Simulation summary

Task: estimate the HSEsol result for tetragonal SrRh2B2N (space group I4/mmm) (at 10 GPa).
Answer: calculated band gap 0.00 eV

Task: estimate the HSE06 result for trigonal ZrNi2P2 (space group P-3m1).
Answer: calculated band gap 0.00 eV

Task: estimate the DD-RSH-CAM result for rhombohedral Ga2Al3P2Sb3 (space group R3m).
Answer: calculated band gap 0.90 eV

Task: estimate the PBE0 result for Sr2Ag2SeTeF2 (space group P4mm).
Answer: calculated band gap 2.59 eV

Q: What does r2SCAN+rVV10 give for TlInO2 (space group R-3m)?
A: The calculated band gap is 0.99 eV.

Q: What does HSE06 give for HgZnCdSe3 (space group Cc) (+2% uniaxial strain along [010])?
A: The calculated band gap is 1.03 eV.

Q: What does WC give for Al4P3Sb (space group Amm2)?
A: The calculated band gap is 0.25 eV.

Task: estimate the r2SCAN+D3(BJ) result for 4H-SnS2 (+1.5% shear strain between [1-100] and [11-20]).
Answer: calculated band gap 1.51 eV
When unstrained SnS2 (4-layer polytype, P63mc) is measured, the band gap is 2.22 eV (optical absorption).

Task: estimate the HSE06 result for orthorhombic VPd2Au (space group Fmmm).
Answer: calculated band gap 0.00 eV

Task: estimate the WC result for cubic ordered Mg0.75Hg0.25Te (space group P-43m).
Answer: calculated band gap 1.12 eV

Q: What does HSE06 give for tetragonal CsInS2 (space group I-4m2)?
A: The calculated band gap is 2.78 eV.

Q: What does HSE06 give for TiZrC (space group P3m1)?
A: The calculated band gap is 0.00 eV.

Task: estimate the r²SCAN result for orthorhombic HfNbTa2Ge2 (space group Cmcm) (at 10 GPa).
Answer: calculated band gap 0.00 eV

Task: estimate the LDA result for tetragonal LaAgMgIn4 (space group P4/mmm).
Answer: calculated band gap 0.00 eV

Q: What does r²SCAN give for Y2RuPdZn (space group Imm2)?
A: The calculated band gap is 0.00 eV.

Task: estimate the r2SCAN-L result for tetragonal TiWC (space group I41md).
Answer: calculated band gap 0.00 eV

Q: What does HSE06 give for rhombohedral SrAg6F8 (space group R-3) (+3% uniaxial strain along [1-100])?
A: The calculated band gap is 2.28 eV.

Q: What does PBEsol give for trigonal CaNi2AgZn2 (space group P-3m1)?
A: The calculated band gap is 0.00 eV.

Q: What does AM05+U give for trigonal RbMoSeO6 (space group P312) (+1% uniaxial strain along [11-20])?
A: The calculated band gap is 0.00 eV.

Q: What does LDA (VWN) give for ZnCd3Te4 (space group R3m)?
A: The calculated band gap is 0.41 eV.

Task: estimate the r²SCAN result for hexagonal HfZr5N6 (space group P-6m2).
Answer: calculated band gap 0.00 eV

Task: estimate the HSE06 result for monoclinic AgMgCuSe2 (space group P2/c).
Answer: calculated band gap 2.23 eV

Task: estimate the HSE06 result for MnSiAl (space group P42/mmc).
Answer: calculated band gap 0.00 eV

Task: estimate the HSE06 result for orthorhombic CGe3Si (space group Imm2).
Answer: calculated band gap 0.00 eV

Q: What does HSE06 give for tetragonal ScCo2Ag (space group P4/mmm) (remark: doubtful: it relaxed to a cell whose proportions differ from the given one's by over 8%)?
A: The calculated band gap is 0.00 eV.

Task: estimate the HSE06 result for Na2MgCl4 (space group Cmmm).
Answer: calculated band gap 6.67 eV

Q: What does r²SCAN give for tetragonal Hg2SnGeP4 (space group I-4)?
A: The calculated band gap is 0.17 eV.

Task: estimate the BEEF-vdW result for tetragonal CuIn2AsSe2 (space group I-4m2) (+3% biaxial strain in the (001) plane, other dimensions held).
Answer: calculated band gap 0.00 eV

Task: estimate the HSE06 result for orthorhombic CsAlSeS (space group Ama2) (+1% uniaxial strain along [001]).
Answer: calculated band gap 3.89 eV

Q: What does SCAN0 give for trigonal Ba3SrNb2O9 (space group P-3m1)?
A: The calculated band gap is 5.62 eV.

Task: estimate the HSE06 result for rhombohedral V2SSeTe2 (space group R3m).
Answer: calculated band gap 0.00 eV

Task: estimate the MGGAC result for monoclinic Ba2ZnO2I2 (space group C2/m).
Answer: calculated band gap 4.72 eV